Relaxed structures from a DFT study of Bi on La's site in LaAlO3 (R-3c)

They can include metastable forms and reference structures, such as a clean host or a free molecule. Learned potentials proposed many of the starting structures, and made any amorphous part.

A periodic cell (Al40BiLa39O120, charge -1, atomic moments summing to 0.8 μB), relaxed in r2SCAN with forces of up to 0.11 eV/Å left:
200
Lattice="-2.6844 -4.6495 13.1107 8.0532 7.7492 8.7405 -13.4219 1.5498 4.3702" pbc="T T T"
O 1.513 2.489 3.197
O -2.921 -0.059 3.342
Bi -0.03 0.043 3.284
O -1.233 2.129 3.269
Al -8.056 1.549 4.367
Al -2.693 1.543 4.362
La -2.658 -1.538 5.426
O -9.493 0.921 5.437
La 0.014 3.085 5.449
O -2.563 3.154 5.377
O 2.804 3.173 5.384
O -6.807 0.699 5.527
O -1.428 0.721 5.523
O -4.117 0.958 5.476
La -5.371 3.103 5.46
O 1.321 0.973 5.555
Al 0.009 0.004 6.548
Al 2.684 4.647 6.548
Al -10.736 0.006 6.563
Al -5.363 -0.001 6.552
O -9.293 -0.76 7.548
O -6.61 -0.945 7.646
O -1.249 -0.947 7.63
O -3.924 -0.705 7.571
La -8.059 1.548 7.643
La -2.683 1.542 7.643
O -3.921 3.703 7.644
O 1.432 3.701 7.637
O -6.597 3.945 7.569
O -1.241 3.94 7.567
O 4.118 3.915 7.563
La 5.368 6.186 7.648
O -10.633 1.493 7.742
O -5.467 1.496 7.722
O -0.123 1.488 7.73
O -9.266 3.736 7.668
O 2.577 6.137 7.714
Al -2.685 -1.55 8.73
Al -10.722 3.107 8.742
Al -5.365 3.098 8.738
Al -0.002 3.097 8.736
Al 8.044 7.745 8.745
O -13.326 0.068 9.735
O -7.96 0.061 9.742
O 6.55 7.097 9.741
O -4.126 -2.148 9.829
La -10.75 0.027 9.813
La -5.374 0.006 9.825
La 0.001 0 9.829
O -2.568 0.052 9.755
O -6.793 2.491 9.837
O -1.441 2.498 9.833
La -8.059 4.65 9.826
O -5.259 4.702 9.755
La -2.691 4.653 9.83
O 0.105 4.699 9.755
La 2.687 4.651 9.833
O 1.233 7.14 9.82
O -1.44 -2.399 9.898
O -9.461 2.306 9.94
O -4.12 2.255 9.905
O 1.241 2.255 9.903
O -1.446 6.901 9.9
O 3.901 6.897 9.893
Al -5.367 -3.098 10.923
Al -2.683 1.55 10.924
Al -8.046 1.552 10.927
Al -5.366 6.198 10.926
Al -0.007 6.198 10.918
Al 5.353 6.19 10.918
O -3.916 -3.805 11.927
O -11.993 0.814 11.947
O -6.61 0.821 11.928
O -1.239 0.847 11.936
O -3.929 5.482 11.935
O 1.42 5.488 11.949
La -13.417 -1.552 12.02
La -8.053 -1.551 12.017
La -2.682 -1.556 12.008
O -9.3 0.61 12.017
O -3.927 0.601 12.017
O 1.435 0.599 12.014
La -10.726 3.096 12.014
La -5.366 3.104 12.013
La -0.003 3.097 12.015
O 4.08 5.243 11.99
O -6.614 5.264 12.019
O -1.255 5.26 12.014
La -2.686 7.744 12.018
La 2.671 7.734 12.012
O -10.833 -1.613 12.109
O -5.47 -1.612 12.102
O -0.117 -1.602 12.089
O -8.123 3.036 12.12
O -2.792 3.044 12.097
O 2.559 3.038 12.093
O -5.448 7.696 12.088
O -0.112 7.702 12.075
Al -10.737 -0.004 13.111
Al -5.371 -0.005 13.109
Al -0.004 -0.005 13.106
Al -8.053 4.649 13.113
Al 2.681 4.648 13.106
Al -2.694 4.653 13.11
O -7.951 -3.046 14.125
O -2.6 -3.042 14.123
O -10.637 1.598 14.127
O -5.276 1.611 14.113
O 0.109 1.603 14.125
O -7.992 6.249 14.099
O 2.803 6.248 14.129
O -2.598 6.259 14.119
La -10.741 -3.094 14.206
La -5.366 -3.115 14.209
O -12.176 -0.613 14.209
O -6.815 -0.6 14.199
O -1.455 -0.6 14.182
La -8.059 1.559 14.212
La -2.688 1.556 14.198
La 2.685 1.554 14.199
O -9.49 4.03 14.211
O -4.124 4.046 14.205
O 1.25 4.046 14.207
La -5.383 6.228 14.224
La -0.01 6.205 14.197
O -9.493 -0.836 14.28
O -4.134 -0.837 14.289
O -6.801 3.837 14.296
O -1.438 3.821 14.278
O 3.936 3.803 14.263
O -4.129 8.479 14.296
Al -13.421 -1.55 15.304
Al -8.052 -1.548 15.294
Al -2.674 -1.547 15.296
Al -10.741 3.093 15.296
Al -5.364 3.103 15.297
Al 0.003 3.1 15.294
O -11.977 -2.25 16.316
O -6.605 -2.24 16.311
O -9.307 2.378 16.32
O -3.926 2.368 16.297
O 1.447 2.392 16.309
O -6.715 6.856 16.297
O -14.665 -2.49 16.398
O -9.3 -2.487 16.389
La -10.737 -0.008 16.393
La -5.368 0.004 16.388
La 0.016 0.002 16.387
O -6.617 2.157 16.384
O -1.248 2.159 16.381
La 2.692 4.65 16.379
La -8.048 4.656 16.389
La -2.685 4.651 16.384
O -3.933 6.812 16.387
O -8.161 -0.051 16.461
O -2.804 -0.06 16.466
O -5.429 4.569 16.493
O -0.095 4.582 16.475
O 5.252 4.596 16.462
Al -8.054 1.549 17.48
Al -2.686 1.547 17.475
Al 2.69 1.555 17.477
Al -5.373 6.202 17.474
Al -0.001 6.196 17.477
O -10.629 -1.507 18.51
O -7.94 3.146 18.506
O -2.588 3.163 18.484
O 2.79 3.162 18.489
La -13.446 -1.57 18.603
O -12.181 0.701 18.643
O -6.809 0.703 18.643
O -1.443 0.718 18.644
O -9.493 0.938 18.571
O 1.25 0.949 18.569
O -4.124 0.953 18.574
La -5.366 3.115 18.578
La -0.003 3.105 18.571
O -6.786 5.584 18.604
O -1.438 5.599 18.575
O -4.117 5.387 18.66
O 1.242 5.37 18.655
Al -10.733 0 19.667
Al -5.362 -0.002 19.66
Al -8.05 4.652 19.668
Al -2.681 4.658 19.663
O -6.614 3.94 20.697
O -1.241 3.931 20.672
O -10.828 1.51 20.824
La -8.052 1.546 20.759
O -5.478 1.497 20.828
La -2.683 1.543 20.752
O -9.295 3.713 20.756
O -3.931 3.708 20.754
O 1.44 3.704 20.753
Al -0.002 3.095 21.844
Al -5.368 3.097 21.851
O -6.805 2.487 22.94
La -8.055 4.651 22.943
O -5.257 4.697 22.877
O -9.486 2.269 23.016

A periodic cell (Al16BiLa15O48, charge -2, atomic moments summing to 1.7 μB), relaxed in r2SCAN with forces of up to 0.16 eV/Å left:
80
Lattice="-5.3688 3.0997 8.7405 -5.3688 -3.0997 -8.7405 0 -6.1993 8.7405" pbc="T T T"
Bi -5.311 -3.058 -5.47
O -5.213 -4.723 -3.156
O -6.797 -2.342 -3.222
O -3.97 -2.171 -3.095
Al -5.388 -3.083 -2.184
O -6.761 -3.958 -1.177
La -5.4 -6.175 -1.103
La -8.067 -1.532 -1.125
La -2.699 -1.522 -1.078
O -4.068 -3.759 -0.998
O -5.57 -1.544 -1.045
Al -2.705 -4.63 -0.013
O -5.22 -7.612 0.921
O -9.344 -0.868 0.905
O -6.721 -5.465 0.995
O -4.043 -0.825 1.023
O -1.428 -0.692 1.03
O -7.86 -3.058 1.079
La -5.375 -3.08 1.08
O -2.527 -3.076 1.056
O -4.037 -5.263 1.17
O -6.705 -0.613 1.216
Al -5.384 -6.166 2.164
Al -8.073 -1.534 2.176
Al -2.685 -1.531 2.17
O -6.807 -6.941 3.167
O -9.374 -2.515 3.182
O -4.084 -2.384 3.159
O -3.978 -6.73 3.335
La -8.071 -4.645 3.271
O -5.581 -4.603 3.265
La -2.694 -4.61 3.261
O -1.455 -2.37 3.348
O -8.302 0.004 3.289
La -5.356 0.016 3.271
O -2.836 0.006 3.282
O -6.745 -2.179 3.38
Al -8.059 -7.727 4.362
Al -2.698 -7.723 4.363
Al -5.381 -3.074 4.367
Al -0.017 -3.089 4.365
O -4.02 -3.965 5.348
O -6.703 0.67 5.336
La -5.38 -6.252 5.394
O -7.892 -6.156 5.44
O -2.48 -6.185 5.437
O -9.392 -3.965 5.367
La -8.11 -1.523 5.446
La -2.644 -1.517 5.422
O -5.155 -1.533 5.458
O -4.041 0.894 5.524
O -1.341 -3.777 5.556
O -6.705 -3.734 5.561
Al -8.07 -4.628 6.547
Al -2.708 -4.64 6.533
Al -5.384 0.011 6.54
O -9.44 -5.521 7.514
O -4.075 -5.525 7.513
O -6.754 -0.875 7.525
La -5.39 -3.074 7.64
O -2.907 -3.089 7.647
O -5.572 1.562 7.609
O -6.757 -5.309 7.738
O -1.393 -5.318 7.699
O -8.267 -3.091 7.652
O -4.071 -0.648 7.745
Al -5.388 -6.169 8.732
Al -0.024 -6.173 8.718
Al -2.712 -1.52 8.738
O -6.72 -2.407 9.74
La -8.123 -4.642 9.835
O -5.163 -4.604 9.786
La -2.654 -4.641 9.838
O -4.029 -2.178 9.929
La -5.383 0.087 9.864
Al -5.382 -3.088 10.907
O -6.732 -4.011 11.89
O -5.564 -1.584 12.04
O -4.072 -3.797 12.089
La -5.374 -3.077 14.191

A periodic cell (Al40BiLa39O120, charge -2, atomic moments summing to 1.7 μB), relaxed in r2SCAN:
200
Lattice="-2.6844 -4.6495 13.1107 8.0532 7.7492 8.7405 -13.4219 1.5498 4.3702" pbc="T T T"
O -2.83 -0.003 3.277
Bi 0.067 0.003 3.277
O 1.436 2.541 3.294
Al -8.072 1.548 4.374
Al -2.694 1.554 4.37
La -2.646 -1.536 5.436
O -6.771 0.637 5.425
La -0.02 3.023 5.412
O -9.434 0.916 5.528
O -4.111 0.9 5.469
O -7.869 3.101 5.455
La -5.369 3.094 5.457
O -2.566 3.112 5.468
O 2.877 3.103 5.454
O -1.476 0.703 5.569
O 1.371 0.927 5.632
Al -5.373 -0.005 6.546
Al 2.666 4.638 6.549
Al -0.012 -0.011 6.572
O -6.666 -0.907 7.617
O -1.307 -0.903 7.649
La -8.058 1.548 7.647
La -2.69 1.548 7.64
O -5.552 1.551 7.644
O -9.343 3.712 7.612
O 1.391 3.725 7.62
O -3.988 3.751 7.631
La 5.357 6.2 7.648
O -9.347 -0.625 7.687
O -3.986 -0.639 7.67
O -10.958 1.542 7.655
O -0.181 1.536 7.693
O -6.668 4.01 7.677
O -1.299 4 7.667
O 4.067 4 7.662
Al -8.068 -1.547 8.742
Al -2.699 -1.545 8.735
Al -5.379 3.103 8.743
Al -0.01 3.096 8.738
Al -10.744 3.104 8.752
O 6.57 7.056 9.724
O -1.409 -2.452 9.802
O -4.105 -2.18 9.845
La -10.787 0.006 9.822
O -7.871 -0.007 9.839
La -5.375 0.009 9.831
O -2.531 0.016 9.826
La -0.016 -0.007 9.829
O -9.435 2.18 9.78
O -4.099 2.204 9.811
O 1.27 2.19 9.826
La -8.062 4.647 9.834
La -2.7 4.65 9.833
O -5.212 4.652 9.837
O 0.172 4.651 9.823
La 2.682 4.65 9.832
O -1.409 6.826 9.797
O 3.934 6.851 9.824
O -6.769 2.458 9.864
O -1.416 2.479 9.87
O 1.265 7.119 9.861
O -13.275 -0.119 9.991
Al -8.066 1.545 10.923
Al 2.672 1.545 10.932
Al -2.703 1.559 10.924
Al -5.382 6.2 10.93
Al -0.016 6.197 10.921
Al 5.359 6.194 10.921
O -3.991 -3.75 11.999
O -10.929 -1.558 12.023
La -8.068 -1.551 12.017
O -5.56 -1.55 12.018
O -0.196 -1.552 12.023
La -2.707 -1.544 12.009
O -9.363 0.639 11.98
O 1.386 0.63 11.995
O -3.998 0.656 11.976
O -1.3 0.917 12.038
La -10.754 3.093 12.033
O -8.236 3.096 12.019
La -5.386 3.114 12.029
O -2.883 3.102 12.026
La -0.017 3.1 12.016
O 2.493 3.096 12.027
O -6.672 5.292 11.991
O -1.301 5.276 11.981
O 4.027 5.311 11.975
O -3.983 5.561 12.046
O 1.37 5.559 12.047
O -0.199 7.743 12.023
O -5.554 7.753 11.982
La -2.708 7.75 12.007
La 2.68 7.75 12.014
O -12.051 0.898 12.097
O -6.679 0.906 12.051
Al -10.752 -0.006 13.116
Al -5.386 0.009 13.108
Al -0.016 -0.001 13.111
Al -8.069 4.652 13.111
Al -2.703 4.654 13.115
Al 2.671 4.656 13.109
O -2.549 -2.98 14.036
O -4 8.368 14.041
O -7.884 -3.093 14.189
La -5.338 -3.111 14.222
O -9.456 -0.909 14.166
O -4.091 -0.852 14.157
O -6.776 -0.635 14.24
O -1.411 -0.602 14.228
O -10.568 1.543 14.213
La -2.703 1.544 14.206
La 2.679 1.549 14.198
La -8.064 1.553 14.214
O -5.218 1.574 14.188
O 0.176 1.56 14.192
O -6.789 3.75 14.185
O -1.411 3.732 14.174
O 3.959 3.741 14.173
O -9.468 4.005 14.235
O -4.102 4.029 14.236
O 1.272 4.02 14.228
O -7.935 6.196 14.184
O -2.486 6.191 14.203
La -0.009 6.204 14.2
O 2.854 6.196 14.203
O -12.135 -0.656 14.258
La -5.392 6.269 14.252
Al -13.44 -1.553 15.301
Al -8.07 -1.556 15.291
Al -2.704 -1.538 15.282
Al -5.384 3.105 15.297
Al -0.009 3.104 15.291
Al -2.692 7.736 15.287
O -14.738 -2.46 16.315
O -9.38 -2.465 16.337
O -4.098 -2.282 16.341
O -12.06 -2.2 16.44
O -6.715 -2.221 16.423
La -10.763 -0.01 16.397
O -8.252 -0.01 16.394
La -5.373 -0.02 16.385
O -2.856 0.025 16.372
La -0.018 0.01 16.384
O -6.679 2.185 16.357
O -1.285 2.197 16.369
O -9.362 2.446 16.418
O -3.977 2.446 16.407
O 1.395 2.467 16.401
O -5.544 4.61 16.415
La -2.7 4.63 16.389
O 5.181 4.645 16.388
La -8.057 4.669 16.389
O -0.185 4.655 16.384
La 2.677 4.657 16.38
O -3.937 6.747 16.363
O -6.781 6.92 16.427
Al -8.072 1.547 17.48
Al -2.694 1.536 17.482
Al 2.668 1.55 17.475
Al -5.385 6.183 17.492
O -12.156 0.627 18.548
O -4.086 5.252 18.546
O 1.27 5.286 18.544
La -13.479 -1.566 18.59
O -6.793 0.645 18.554
O -1.422 0.618 18.55
O -9.473 0.91 18.602
O -4.105 0.908 18.592
O 1.26 0.92 18.588
O -7.902 3.089 18.577
La -5.387 3.099 18.566
O -2.509 3.082 18.579
La -0.006 3.098 18.57
O 2.841 3.104 18.551
O -6.77 5.51 18.624
O -1.411 5.56 18.603
Al -10.755 -0.008 19.663
Al -5.383 -0.002 19.663
Al -8.066 4.643 19.667
Al -2.697 4.642 19.666
Al 2.668 4.647 19.659
La -2.7 1.531 20.746
O -9.355 3.734 20.725
O -3.98 3.726 20.733
O 1.381 3.733 20.721
O -10.929 1.544 20.758
La -8.067 1.548 20.756
O -5.553 1.542 20.757
O -0.194 1.543 20.762
O -6.676 3.988 20.796
O -1.297 4.009 20.783
La -5.391 6.193 20.764
Al -5.379 3.09 21.848
Al 5.353 3.106 21.834
Al -0.013 3.103 21.851
O -9.47 2.187 22.91
La -8.067 4.648 22.949
O -5.198 4.638 22.946
La -2.698 4.646 22.941
O -6.777 2.446 22.962

A periodic cell (Al40BiLa39O120, charge -2, atomic moments summing to 1.7 μB), relaxed in r2SCAN:
200
Lattice="-2.6844 -4.6495 13.1107 8.0532 7.7492 8.7405 -13.4219 1.5498 4.3702" pbc="T T T"
Bi 0.071 0.012 3.228
O 1.556 2.506 3.182
La -5.344 0.003 3.286
O -2.839 -0.037 3.337
O -1.276 2.373 3.36
Al -8.038 1.556 4.38
Al -2.661 1.556 4.376
La -2.609 -1.53 5.426
O -9.5 0.883 5.382
O -4.116 0.91 5.435
La 0.033 3.081 5.445
O 2.752 3.168 5.419
O 1.333 0.939 5.532
La -5.341 3.1 5.465
O -2.664 3.132 5.452
O -6.804 0.748 5.594
O -1.417 0.744 5.571
O -12.191 0.767 5.63
Al -10.699 0.002 6.573
Al -5.334 0.003 6.565
Al 0.03 0.001 6.566
Al -2.658 4.651 6.569
Al 2.708 4.652 6.563
O -3.876 -0.745 7.522
O -6.553 3.907 7.529
O -1.189 3.926 7.535
O 4.171 3.905 7.532
O -6.556 -0.885 7.726
O -1.211 -0.856 7.745
O -10.518 1.519 7.722
O -5.334 1.509 7.733
La -2.656 1.549 7.651
O -0.021 1.515 7.729
La -8.023 1.561 7.665
O -9.22 3.795 7.746
O -3.876 3.774 7.742
O 1.489 3.754 7.722
O 2.682 6.161 7.71
La 5.385 6.2 7.661
Al -2.663 -1.538 8.744
Al 0.022 3.105 8.746
Al -8.032 -1.539 8.753
Al -10.697 3.12 8.758
Al -5.339 3.11 8.755
O 6.559 7.039 9.677
O -4.127 -2.189 9.775
La -10.77 0.047 9.806
La -5.343 0.013 9.841
La 0.024 0.003 9.832
O -8.029 0.062 9.766
O -2.664 0.063 9.776
O -6.791 2.451 9.792
O -1.443 2.465 9.787
La -8.032 4.656 9.844
O -5.35 4.71 9.778
La -2.662 4.655 9.84
O 0.043 4.697 9.779
La 2.716 4.656 9.844
O 5.364 4.692 9.763
O 1.233 7.106 9.77
O 3.904 6.92 9.948
O -1.437 -2.353 9.966
O -6.81 -2.329 9.988
O -13.392 -0.081 9.956
O -9.458 2.335 9.991
O -4.12 2.32 9.98
O 1.239 2.282 9.963
O -1.445 6.931 9.965
Al -5.342 -3.092 10.941
Al -8.029 1.555 10.938
Al -2.662 1.564 10.936
Al -5.342 6.206 10.941
Al 0.022 6.203 10.931
Al 5.381 6.194 10.932
O -6.57 0.793 11.897
O -1.196 0.813 11.892
O -3.88 5.44 11.887
O 1.474 5.464 11.903
La -13.398 -1.539 12.022
La -8.028 -1.541 12.038
La -2.663 -1.528 12.023
O -11.94 0.831 11.951
La -10.715 3.102 12.025
La -5.346 3.11 12.039
La 0.022 3.103 12.027
La -2.659 7.748 12.025
O -10.738 -1.586 12.092
O -5.339 -1.599 12.11
O -9.249 0.663 12.096
O -3.891 0.678 12.085
O 1.482 0.65 12.091
O -8.016 3.054 12.115
O -2.662 3.056 12.109
O 2.669 3.052 12.095
O -6.563 5.318 12.1
O -1.199 5.306 12.088
O 4.133 5.293 12.073
O -5.312 7.701 12.096
O 0.002 7.71 12.082
Al -10.713 0.005 13.123
Al -5.346 0.006 13.124
Al 0.021 0.005 13.122
Al -8.031 4.656 13.128
Al -2.665 4.659 13.124
Al 2.704 4.656 13.119
O -2.661 -2.95 14.026
O -1.439 -0.613 14.146
O -5.352 1.62 14.138
O 0.037 1.619 14.136
O -2.665 6.265 14.127
O 2.722 6.251 14.147
La -10.715 -3.091 14.213
O -8.008 -3.052 14.158
O -12.174 -0.652 14.166
O -6.81 -0.64 14.157
O -10.69 1.589 14.169
La -8.033 1.561 14.226
La -2.664 1.556 14.219
La 2.713 1.553 14.205
O -9.494 3.992 14.162
O -4.125 4.008 14.154
O 1.244 4.014 14.152
La -5.357 6.226 14.24
La 0.025 6.211 14.204
La -5.289 -3.118 14.263
O -9.492 -0.814 14.331
O -4.116 -0.749 14.333
O 3.928 3.836 14.333
O -1.433 3.871 14.347
O -6.805 3.866 14.351
Al -13.398 -1.548 15.318
Al -8.029 -1.545 15.307
Al -2.656 -1.522 15.307
Al -10.717 3.099 15.309
Al -5.346 3.108 15.312
Al 0.032 3.115 15.307
O -1.182 6.973 16.244
O -11.931 -2.283 16.273
O -6.593 -2.264 16.301
O -9.263 2.36 16.29
O -3.881 2.359 16.272
O 1.503 2.36 16.255
O -6.673 6.83 16.279
La -10.72 -0.005 16.407
La -5.332 -0.013 16.406
O -2.658 0.001 16.444
La 0.033 0.019 16.405
La -2.658 4.645 16.413
La -8.026 4.661 16.408
La 2.72 4.664 16.392
O -14.608 -2.459 16.464
O -9.264 -2.434 16.461
O -13.417 -0.047 16.475
O -8.062 -0.035 16.457
O -6.577 2.211 16.464
O -1.187 2.231 16.467
O -5.334 4.58 16.481
O 0.045 4.604 16.481
O 5.389 4.612 16.46
O -3.848 6.79 16.462
Al -16.092 -3.089 17.48
Al -8.034 1.549 17.493
Al -2.656 1.554 17.491
Al 2.715 1.566 17.49
Al -5.349 6.191 17.5
O -10.714 -1.506 18.53
O -9.496 0.89 18.522
O -4.126 0.893 18.515
O 1.251 0.915 18.52
O -8.024 3.125 18.543
O -2.635 3.133 18.534
O 2.704 3.171 18.498
O -6.807 5.498 18.532
O -1.444 5.558 18.518
La -13.437 -1.558 18.624
La -5.346 3.11 18.581
La 0.033 3.116 18.586
O -6.813 0.731 18.707
O -1.44 0.736 18.704
O -12.174 0.756 18.712
O -4.12 5.348 18.706
Al -10.712 0.006 19.68
Al -8.026 4.65 19.68
Al -2.658 4.66 19.676
O -1.187 3.929 20.645
O 4.18 3.89 20.604
O -6.562 3.908 20.657
O -10.695 1.521 20.835
O -5.355 1.513 20.824
La -2.655 1.547 20.764
La -8.029 1.552 20.771
O -9.24 3.77 20.841
O -3.869 3.752 20.844
O 1.492 3.756 20.83
Al -5.341 3.102 21.861
Al 0.029 3.109 21.861
O -6.805 2.441 22.885
La -8.021 4.656 22.947
O -5.326 4.686 22.907
O -9.485 2.32 23.088

A periodic cell (Al40BiLa39O120, charge -1, atomic moments summing to 0.8 μB), relaxed in r2SCAN:
200
Lattice="-2.6844 -4.6495 13.1107 8.0532 7.7492 8.7405 -13.4219 1.5498 4.3702" pbc="T T T"
La -5.364 0.003 3.268
O -2.828 -0.006 3.277
Bi 0.068 0.004 3.293
O 1.433 2.535 3.313
Al -8.055 1.552 4.37
Al -2.685 1.555 4.364
La -2.663 -1.535 5.438
O -6.76 0.647 5.426
La -0.011 3.043 5.417
O 2.909 3.118 5.439
O -1.453 0.708 5.537
O -9.429 0.94 5.537
O -4.094 0.902 5.472
La -5.352 3.1 5.451
O -2.555 3.119 5.455
O 1.376 0.963 5.627
Al -5.362 0 6.544
Al 2.681 4.642 6.544
Al 0.001 0.012 6.552
O -1.279 -0.953 7.586
O -6.656 -0.902 7.612
La -8.03 1.55 7.641
O -5.534 1.552 7.642
La -2.684 1.556 7.634
O -9.342 3.697 7.587
O 1.396 3.715 7.598
O -3.976 3.752 7.621
La 5.365 6.196 7.645
O -9.346 -0.608 7.694
O -3.968 -0.643 7.665
O -11.02 1.542 7.654
O -0.178 1.518 7.703
O -6.659 4.008 7.674
O -1.288 3.991 7.657
O 4.078 4 7.661
Al -2.679 -1.551 8.725
Al -8.053 -1.545 8.735
Al -10.736 3.114 8.749
Al -5.363 3.104 8.739
Al 0.003 3.098 8.734
O -13.249 0.074 9.726
O 6.591 7.055 9.745
O -1.386 -2.449 9.791
La -10.738 0 9.826
O -7.857 -0.007 9.837
La -5.36 0.007 9.829
O -2.49 0.01 9.809
La 0.011 -0.003 9.825
O -9.425 2.174 9.761
O -4.078 2.198 9.801
O 1.288 2.205 9.819
La -8.042 4.649 9.827
O -5.193 4.652 9.832
La -2.684 4.652 9.828
O 0.185 4.663 9.804
La 2.694 4.65 9.825
O -1.392 6.844 9.795
O 3.95 6.855 9.818
O -4.079 -2.17 9.86
O -6.752 2.458 9.861
O -1.398 2.486 9.874
O 1.28 7.128 9.866
Al -5.366 -3.096 10.92
Al -8.048 1.547 10.916
Al -2.684 1.557 10.917
Al -5.368 6.202 10.921
Al -0.004 6.199 10.917
Al 5.369 6.194 10.916
O -3.963 -3.707 12.045
O -10.895 -1.568 12.034
La -8.054 -1.552 12.014
O -5.566 -1.547 12.008
La -2.68 -1.546 12.002
O -0.168 -1.545 12.007
O -9.351 0.642 11.969
O -3.975 0.633 11.96
O 1.399 0.638 11.986
O -12.047 0.85 12.038
O -1.287 0.912 12.038
La -10.735 3.098 12.024
O -8.226 3.098 12.008
La -5.37 3.112 12.023
O -2.878 3.095 12.027
La 0 3.101 12.009
O 2.516 3.093 12.024
O -6.659 5.295 11.983
O -1.291 5.268 11.964
O 4.04 5.309 11.968
O -3.971 5.567 12.045
O 1.38 5.552 12.041
O -0.191 7.738 12.034
O -5.546 7.765 11.972
La -2.691 7.751 12.006
O -6.663 0.911 12.052
Al -10.735 -0.007 13.106
Al -5.364 -0.002 13.1
Al 0.002 -0.003 13.104
Al -8.056 4.649 13.104
Al -2.687 4.653 13.108
Al 2.684 4.654 13.103
Al -5.371 9.289 13.105
O -4 8.349 14.042
O -4.055 -0.91 14.126
La -10.734 -3.099 14.2
O -7.876 -3.085 14.175
La -5.345 -3.114 14.213
O -9.433 -0.889 14.169
O -12.116 -0.652 14.246
O -1.399 -0.661 14.204
O -6.751 -0.633 14.245
La -2.678 1.541 14.197
O 0.177 1.545 14.2
O -10.575 1.554 14.183
La -8.05 1.55 14.203
O -5.175 1.558 14.181
La 2.692 1.555 14.196
O -6.767 3.743 14.173
O -1.396 3.728 14.166
O 3.984 3.755 14.167
O -9.447 4.003 14.233
O -4.086 4.036 14.24
O 1.29 4.008 14.224
O -7.919 6.192 14.181
O -2.451 6.196 14.188
La 0.012 6.201 14.193
O 2.856 6.199 14.197
La -5.383 6.255 14.231
O -2.516 -3.145 14.257
Al -8.055 -1.554 15.29
Al -13.423 -1.546 15.294
Al -2.688 -1.55 15.297
Al -10.736 3.099 15.293
Al -5.367 3.099 15.292
Al 0.003 3.103 15.289
Al -2.687 7.734 15.277
O -9.367 -2.47 16.327
O -14.731 -2.424 16.345
O -4.071 -2.322 16.337
O -6.662 2.171 16.336
O -3.943 6.747 16.32
O -12.045 -2.203 16.428
O -6.7 -2.224 16.417
La -10.739 -0.004 16.387
O -8.236 -0.015 16.402
La -5.366 -0.02 16.382
O -2.85 0.024 16.357
La -0.003 0.01 16.386
O -1.275 2.2 16.366
O -9.347 2.439 16.404
O -3.966 2.45 16.401
O 1.407 2.472 16.407
O -5.545 4.606 16.428
La -2.686 4.637 16.376
O 5.177 4.633 16.404
La -8.052 4.67 16.378
O -0.177 4.662 16.374
La 2.687 4.655 16.383
O -6.754 6.955 16.413
Al -2.684 1.544 17.473
Al -8.052 1.554 17.473
Al 2.686 1.551 17.474
Al -5.373 6.197 17.462
O -10.536 -1.533 18.548
O -12.133 0.637 18.537
O -1.406 0.633 18.543
O -7.867 3.122 18.546
O 1.29 5.28 18.53
La -13.431 -1.55 18.571
O -6.773 0.663 18.551
O -9.45 0.931 18.609
O -4.086 0.91 18.587
O 1.278 0.935 18.596
La -5.363 3.102 18.558
O -2.519 3.106 18.561
La 0.001 3.102 18.569
O 2.883 3.107 18.561
O -4.08 5.329 18.565
O -1.392 5.562 18.601
O -6.735 5.584 18.651
Al -10.739 -0.002 19.658
Al -5.37 0.003 19.657
Al -2.682 4.65 19.663
Al -8.047 4.655 19.663
La -2.688 1.536 20.745
O -9.342 3.723 20.708
O -3.971 3.737 20.722
O 1.399 3.728 20.716
O -10.929 1.538 20.762
O -5.532 1.543 20.757
O -0.185 1.536 20.766
La -8.049 1.551 20.75
O -6.66 3.993 20.784
O -1.283 3.995 20.77
La -5.363 6.19 20.762
Al -5.366 3.095 21.842
Al -0.001 3.1 21.846
O -9.452 2.184 22.901
La -8.046 4.65 22.942
O -5.197 4.653 22.934
O -6.761 2.452 22.959

A periodic cell (Al16BiLa15O48, charge -1, atomic moments summing to 0.9 μB), relaxed in r2SCAN:
80
Lattice="-5.3688 3.0997 8.7405 -5.3688 -3.0997 -8.7405 0 -6.1993 8.7405" pbc="T T T"
Bi -5.372 -3.099 -5.468
Al -5.367 -6.197 -4.37
Al -8.039 -1.559 -4.366
O -5.205 -4.712 -3.184
O -4.046 -2.146 -3.157
O -6.842 -2.39 -3.137
Al -5.364 -3.108 -2.168
La -5.37 -6.206 -1.108
O -6.639 -4.039 -1.08
O -3.952 -3.775 -1.066
La -8.048 -1.555 -1.088
La -2.675 -1.562 -1.09
O -5.513 -1.595 -1.005
Al -8.051 -4.655 0.008
Al -5.361 -0.007 0.008
O -5.207 -7.657 0.928
O -9.39 -0.924 0.973
O -1.461 -0.651 1.009
O -6.799 -5.54 1.133
O -4.09 -5.259 1.145
O -7.879 -3.086 1.078
La -5.363 -3.107 1.094
O -2.506 -3.092 1.071
O -4.097 -0.884 1.132
O -6.759 -0.602 1.151
Al -5.365 -6.219 2.175
Al -8.055 -1.55 2.179
Al -2.668 -1.556 2.18
O -6.614 -7.182 3.248
O -9.33 -2.479 3.245
O -3.953 -6.885 3.258
O -5.538 -4.699 3.334
La -2.685 -4.667 3.275
La -8.054 -4.648 3.272
O -3.94 -2.506 3.258
O -6.637 -2.219 3.278
O -1.245 -2.199 3.257
O -8.237 -0.04 3.318
La -5.355 -0.01 3.277
O -2.826 -0.041 3.324
Al -5.363 -3.108 4.38
Al -8.058 1.533 4.371
O -7.875 -6.154 5.382
O -2.521 -6.174 5.393
O -9.456 -3.997 5.441
O -5.179 -1.526 5.42
O -6.773 0.645 5.449
La -5.364 -6.239 5.457
O -4.108 -4.001 5.484
O -6.781 -3.695 5.503
O -1.432 -3.724 5.458
La -8.085 -1.544 5.458
La -2.648 -1.536 5.453
O -4.103 0.937 5.464
Al -8.051 -4.655 6.542
Al -2.686 -4.662 6.543
Al -5.361 -0.01 6.543
O -9.332 -5.596 7.565
O -3.951 -5.604 7.617
O -6.64 -5.337 7.63
O -1.269 -5.335 7.587
La -5.365 -3.108 7.644
O -6.64 -0.95 7.612
O -3.947 -0.673 7.632
O -5.527 1.509 7.65
O -8.221 -3.143 7.689
O -2.836 -3.142 7.691
Al -8.05 -1.564 8.746
La -8.086 -4.677 9.836
La -2.656 -4.676 9.833
O -5.184 -4.619 9.774
O -6.786 -2.454 9.837
La -5.36 0.028 9.834
O -4.106 -2.151 9.852
Al -5.364 -3.108 10.91
O -6.637 -4.059 11.974
O -3.937 -3.776 11.985
O -5.535 -1.583 12.043
La -5.367 -3.106 14.2
Al -5.364 -3.105 17.457
